Computed values

When AlTe in R3m is calculated with r2SCAN+D4, the volume is 31.6 Å³ per atom.
We ran DFT-r2SCAN on face-centered cubic Y and found that its volume is 33.2 Å³ per atom. As measured, Y (P63/mmc) has a volume of 33.79 Å³/atom (diffraction).
When wurtzite-stannite ZnCu2SiS4 is calculated with r2SCANh, the volume is 18.0 Å³ per atom. Measurements on ZnCu2SiS4 (Pmn21) find a volume of 18.26 Å³/atom (296 K, diffraction).
When NaSb in P21/c is calculated with DFT-HSE06, the volume is 29.8 Å³ per atom. Experiment gives it a volume of 29.80 Å³/atom (diffraction).
When Ga9Ni2K in P-62m is calculated with DFT-r2SCAN, the volume is 17.5 Å³ per atom.
We ran DFT-r2SCAN on BiNiIO6 in P-31c and found that its volume is 12.9 Å³ per atom.
We ran r2SCAN+rVV10 on ScGaO3 in P63cm and found that its volume is 10.8 Å³ per atom.
When gamma-CaSO4 in P6222 is calculated with DFT-r2SCAN, the volume is 14.8 Å³ per atom. Measurements on CaSO4 (P6222) find a volume of 14.72 Å³/atom (diffraction).
When Sn5S6 in C2/m is calculated with r2SCAN+rVV10, the volume is 24.3 Å³ per atom.
When Cu2SiTe3 in Cc is calculated with HSEsol, the volume is 25.4 Å³ per atom.
We ran DFT-r2SCAN on KSn in I41/acd and found that its volume is 38.3 Å³ per atom. Experimentally, KSn (I41/acd) has a volume of 37.93 Å³/atom (295 K, diffraction).
When In4AuNi in P4/mmm is calculated with DFT-r2SCAN, the volume is 21.5 Å³ per atom.
We ran r2SCAN+rVV10 on Tl4CsSb2 in R-3m and found that its volume is 36.1 Å³ per atom.
When BeZn3Te4 in I-42m is calculated with r2SCAN+rVV10, the volume is 26.6 Å³ per atom.
When V2TiO6 in P42/mnm is calculated with r2SCAN+U, the volume is 10.0 Å³ per atom.
We ran DFT-r2SCAN on Ni4Zr3Si4 in Immm and found that its volume is 14.6 Å³ per atom.
When SnCa3Se4 in P4/mmm is calculated with r2SCAN+rVV10, the volume is 26.2 Å³ per atom.
When BaCaAg in P21/c is calculated with DFT-r2SCAN, the volume is 38.1 Å³ per atom.
When Ga2GeTe in I-42d is calculated with r2SCAN+rVV10, the volume is 26.2 Å³ per atom.
When BaCaDy4O8 in Pmc21 is calculated with PBE0, the volume is 14.8 Å³ per atom.
We ran r2SCAN+D4 on CdTm2S4 thiospinel and found that its volume is 24.3 Å³ per atom.
When CaV3O8 in C2/m is calculated with r2SCANh, the volume is 13.2 Å³ per atom.
When NiGeO2 in P1 is calculated with r2SCAN+U, the volume is 12.6 Å³ per atom.
When PdMgLa2O6 in P21/c is calculated with DFT-r2SCAN, the volume is 12.3 Å³ per atom.